First-principles data

rev-vdW-DF2 run on CaZnSn (P6_3/mmc, hexagonal) finished: average volume per atom = 24.2 Å3/atom [observed: CaZnSn (P63mc): volume 23.86 Å³/atom (diffraction)]
HSE06 run on CuAuS (Cmme) finished: average volume per atom = 22.7 Å3/atom
r²SCAN run on ZrOsSi (Pnma, orthorhombic) finished: average volume per atom = 16.2 Å3/atom
r2SCAN+rVV10 run on YZnSn (P63/mmc) finished: average volume per atom = 22.4 Å3/atom
r2SCAN+U run on Ag2CdO4 (I4_1/amd, tetragonal) finished: average volume per atom = 14.4 Å3/atom
r²SCAN run on Zr3O (Cmmm, orthorhombic) finished: average volume per atom = 17.8 Å3/atom [observed: Zr3O (R-3c): volume 17.83 Å³/atom (diffraction)]
r²SCAN run on YBiO3 (R3c) finished: average volume per atom = 15.9 Å3/atom
r²SCAN run on Ta3AlC2 (P63/mmc) finished: average volume per atom = 13.2 Å3/atom [observed: volume 13.32 Å³/atom (293 K, diffraction)]
r2SCAN+rVV10 run on LiMn3Br8 (R-3m, rhombohedral) finished: average volume per atom = 25.6 Å3/atom
r²SCAN run on Sc2GaSn3 (I4_1/amd, tetragonal) finished: average volume per atom = 22.1 Å3/atom
r2SCANh run on Bi6MoO12 (R-3) finished: average volume per atom = 15.4 Å3/atom
r2SCAN+rVV10 run on PrGaTe2 (Pmc2_1, orthorhombic) finished: average volume per atom = 30.4 Å3/atom
r²SCAN run on In3VO6 (Ia-3, cubic) finished: average volume per atom = 12.4 Å3/atom
r2SCAN+U+rVV10 run on hedenbergite (CaFeSi2O6) finished: average volume per atom = 11.2 Å3/atom [observed: volume 11.35 Å³/atom (diffraction)]
r2SCAN+rVV10 run on Ta2Te (P4/nmm, tetragonal) finished: average volume per atom = 21.5 Å3/atom
r²SCAN run on Hf4GaN2 (P6_3/mmc, hexagonal) finished: average volume per atom = 15.4 Å3/atom